Calculated properties

| crystal | space group | system | expt. | method | result |
|---|---|---|---|---|---|
| RbVO3 | No. 57 | - | band gap 3.1 eV (powder, 295 K, diffuse reflectance) | DFT-HSE06 | calculated direct gap E_g,dir 4.655 eV |
| TaRhP | Pnma | - | - | DFT-HSE06 | mean density of states in a window of roughly ±0.4 eV centred on E_F 0.408 states/eV per atom |
| Sc2O2ClBr | No. 25 | 2D form, thickness of 2 layers | - | HISS | calculated direct gap E_g,dir 5.629 eV; direction-averaged hole mass m_h (harmonic mean) 1.013 mₑ |
| Nb8Pt | No. 139 | - | - | SevenNet-l3i5 (machine-learned potential) | lowest zone-centre optic mode frequency (negative when imaginary) 68.02 cm⁻¹ |
| Be2Zn4SeTe5 | Cm | Li substituting for Zn (site 4 of 4), 1 in 12 | - | DFT-r2SCAN | calculated widest DOS gap near the Fermi level E_F 1.851 eV; calculated HOMO-LUMO gap 0.000 eV |
| (010)-oriented CuGeO3 surface | No. 14 | 13.5 Å thick film | - | r2SCAN+D3(BJ) | electron affinity χ 6.13 eV |
| Pt3Si | C2/m | - | - | DFT-r2SCAN | mean density of states in a window of roughly ±0.2 eV centred on E_F 0.192 states/eV per atom |
| CaPdPtGe2 | I-4m2 | neutral Ge vacancy, 25-atom cell, from the pure elements | - | optB88-vdW | formation energy E_f 0.93 eV |
| W3SeO12 | No. 5 | - | - | DFT-r2SCAN | average nearest-neighbor distance around Se (CN = 6) 1.817 Å; average nearest-neighbor distance around W (CN = 6) 1.914 Å |
| (100)-oriented YRh2B2C surface | No. 139 | 7.5 Å thick film | - | DFT-PBEsol | surface formation energy 2.14 J/m² |
| InGa3Al2N6 | No. 21 | Ga_i^0 center, supercell of 24 atoms | - | DFT-r2SCAN | calculated widest DOS gap near the Fermi level E_F 0.942 eV; calculated HOMO-LUMO gap 0.000 eV |
| Si8Ge5Sn3 | No. 8 | - | - | DFT-r2SCAN | mean density of states in a window of roughly ±0.4 eV centred on E_F 0.084 states/eV per atom |